{"formula": "Cd6S5Se", "sg": "P31m", "xc": "DFT (PBEsol)", "atomic volume [A^3/atom]": 25.2}
{"formula": "hexagonal TaSi₂", "case": "under 10 GPa", "lab value": "TaSi2 (P6422) at ambient pressure: volume 14.47 Å³/atom (diffraction)", "xc": "SevenNet-0 (machine-learned potential)", "atomic volume [A^3/atom]": 13.9}
{"formula": "ScPt₂Cd", "sg": "I-4m2", "xc": "AM05", "atomic volume [A^3/atom]": 16.6}
{"formula": "La₆Sb₂AsTe₃", "sg": "C2/m", "xc": "DFT (PBEsol)", "atomic volume [A^3/atom]": 32.2}
{"formula": "EuP₂O₄I", "sg": "P4/mmm", "xc": "hybrid DFT (HSE06)", "atomic volume [A^3/atom]": 14.6}
{"formula": "CdS", "sg": "I4/m", "lab value": "CdS (F-43m): volume 24.81 Å³/atom (diffraction)", "xc": "hybrid DFT (HSE06)", "atomic volume [A^3/atom]": 30.4}
{"formula": "Cd₂Y₆Ga₃Si", "sg": "I4mm", "xc": "DFT (r2SCAN)", "atomic volume [A^3/atom]": 23.6}
{"formula": "ZrZnNi4", "sg": "F-43m", "case": "at 2.5 GPa", "xc": "DFT (PBEsol)", "atomic volume [A^3/atom]": 12.3}